SevenNet-0 (machine-learned potential) gives cubic Ba4Sb3 (space group I-43d) a bulk elastic modulus of 24 GPa. MACE-MPA-0 (machine-learned potential) predicts that orthorhombic La3TaO7 (space group C2221) has a formation energy of -3.6 eV per atom. DFT-PBE gives orthorhombic InSbSe4 (space group Cmmm) a cell volume per atom of 30 Å^3/atom. PET-MAD-S 1.6+D3(BJ) (machine-learned potential) predicts that tetragonal GaSc4Al2N7 (space group I4mm) has a cell volume per atom of 10 Å^3/atom. DFT-PBE predicts that rhombohedral Bi has a cell volume per atom of 37 Å^3/atom. Measurements on it find a volume of 35.07 Å³/atom (78 K, diffraction). MACE-MPA-0 (machine-learned potential) predicts that In2GeSnO7 (space group Cm) (remark: without LO-TO splitting) has a highest-frequency Γ mode without LO–TO splitting of 844 cm-1. DFT-PBEsol predicts that MgZn2-type ScRu2 has a cell volume per atom of 16 Å^3/atom. DFT-PBE predicts that rhombohedral KO3Br (space group R3m) has an a-axis length of 6.049 Å, a length of lattice vector c of 8.788 Å, a calculated density of 2.988 g/cm³, a nearest-neighbor distance averaged over all atoms of 1.930 Å, a minimum first-shell distance around Br of 1.691 Å and a distance from Br to its farthest first-shell neighbor of 1.691 Å. When KO3Br (R3m) is measured, a = 6.01, c = 8.162 Å (295 K, powder X-ray diffraction) and the density is 3.27 g/cm³. vdW-DF2 predicts that AuAgSb (space group P4/nmm) has a DOS within ~0.2 eV of EF of 0.331 states/eV per atom. DFT-PBE predicts that triclinic InGaPAs (space group P1) (P1 atomic arrangement with 58% mixed pairs) has a computed bandgap energy of 0.2 eV. PET-OMat-S (machine-learned potential) gives a sheet of Sb2Te3 (-1.6% uniaxial strain along a shortest lattice vector) an E(ε) − E(0) of 1.113 meV/atom and a uniaxial stress (tension positive) of -0.713 N/m. DFT-PBEsol predicts that tetragonal SrSc2HfO6 (space group P4/mmm) has a computed bandgap energy of 1.7 eV. DFT-PBEsol gives orthorhombic W2GeSi3 (space group Amm2) (-3% (100) biaxial strain) an E(ε) − E(0) of 49.79 meV/atom and a mean in-plane stress σ∥ (positive = tensile) of -20.31 GPa. DFT-HSE06 gives CrVSe4 (space group Imma) (at 2 GPa) (remark: doubtful: the run may have ended in a false, metastable or unconverged electronic or spin state) a highest spin magnetic moment among all atomic sites of 2.853 Bohr magnetons. DFT-PBE gives hexagonal V2Al3C4 (space group P63/mmc) a formation energy of -0.1 eV per atom. PBE+D3(BJ) predicts that monoclinic WMoO4 (space group Cm) (at 4 GPa) has a cell volume per atom of 11 Å^3/atom.